| Compound | Space group | Method | Remark | Mean atomic volume [Å³/atom] | experiment |
|---|---|---|---|---|---|
| Tl2Te3 | Cc | BLYP | it relaxed far from the starting structure | 45.4 | volume = 32.91 Å³/atom (diffraction) |